First-principles data

## MgNa2SiSe4 (I-42m)
DFT-HSE06 results
volume: 27.5 Å³ per atom

## Ag2CuAu9 (C2/m)
DFT-PBEsol results
volume: 16.5 Å³ per atom

## WNb3S7Te (Pm), (001)-plane biaxial strain: +2.4%
rev-vdW-DF2 results
volume: 20.8 Å³ per atom

## C6Al2Cl10N2Te4 (P-1)
r²SCAN+D3(BJ) results
volume: 24.8 Å³ per atom

## Au7Cu (Fmmm)
DFT-r2SCAN results
volume: 16.9 Å³ per atom

## La2SbTe (Fd-3m)
DFT-PBEsol results
volume: 33.2 Å³ per atom

## Ba2LaTaO6 (C2/m)
TM results
volume: 16.1 Å³ per atom

## CsInBiH (P3m1)
r²SCAN+rVV10 results
volume: 32.7 Å³ per atom

## Ta2Se (P4/nmm), (001)-plane biaxial strain: -1%
r²SCAN+D3(BJ) results
volume: 18.5 Å³ per atom
expt.: unstrained Ta2Se (P4/nmm): volume = 18.67 Å³/atom (diffraction)

## Ag2AlSbSe4 (Cmme)
DFT-r2SCAN results
volume: 22.1 Å³ per atom

## Zn4SSe3 (Amm2), -1% [010] uniaxial strain
Stillinger-Weber (force field) results
volume: 22.0 Å³ per atom

## BaAl2TiO6 (P21/c), under an applied pressure of 2.5 GPa
DFT-r2SCAN results
volume: 12.3 Å³ per atom

## Mg2TiSiN4 (Pmc21)
TM results
volume: 11.4 Å³ per atom

## MoP (P63/mmc)
DFT-HSE06 results
volume: 14.1 Å³ per atom
expt.: MoP (P-6m2): volume = 14.35 Å³/atom (diffraction)

## Cu2SnO4 (C2/m)
DFT-r2SCAN results
volume: 11.8 Å³ per atom

## CuTlS2 (P-4m2)
BEEF-vdW results
volume: 23.7 Å³ per atom
expt.: CuTlS2 (I-42d): volume = 21.87 Å³/atom (diffraction)

## TaSn2S2Se4 (Cm)
HSE06+D3(BJ) results
volume: 23.5 Å³ per atom

## LaCoIn6 (P4/mmm)
HSE03 results
volume: 24.2 Å³ per atom

## FeHg2Al3Ga3 (P-62m)
MACE-MPA-0 (machine-learned potential) results
volume: 17.4 Å³ per atom

## TaCoPtAl5 (Pmm2)
DFT-PBEsol results
volume: 14.3 Å³ per atom

## NiPt (Amm2)
DFT-r2SCAN results
volume: 13.3 Å³ per atom

## Y6WS12 (R-3), (0001)-plane biaxial strain: -2.4%
MACE-MPA-0 (machine-learned potential) results
volume: 22.9 Å³ per atom

## TlSe-type InGaSe2 (I4/mcm), under an applied pressure of 0.5 GPa
DFT-HSE06 results
volume: 25.8 Å³ per atom

## Al4GaAs5 (I-4)
DFT-r2SCAN results
volume: 22.9 Å³ per atom

## HfTi2Te6 (P-31c)
r²SCAN+D3(BJ) results
volume: 28.1 Å³ per atom

## BaRu2SiP (I4mm)
PET-OMAD-S (machine-learned potential) results
volume: 19.5 Å³ per atom

## Mg3As2O8 (Cmce)
DFT-r2SCAN results
volume: 10.7 Å³ per atom

## BaPb2Te3 (P-3m1), (0001)-plane biaxial strain: -0.5%
DFT-r2SCAN results
volume: 37.7 Å³ per atom

## Ti4PbC2Se (P-6m2)
DFT-r2SCAN results
volume: 14.6 Å³ per atom

## CoNiAl2 (Fm-3m)
AM05 results
volume: 11.6 Å³ per atom

## MgSc2Sn2 (P4/mbm)
DFT-r2SCAN results
volume: 23.3 Å³ per atom

## Ni3Sn (Fm-3m), under an applied pressure of 16 GPa
DFT-PBEsol results
volume: 11.6 Å³ per atom
expt.: Ni3Sn (Fm-3m) at ambient pressure: volume = 13.37 Å³/atom (diffraction)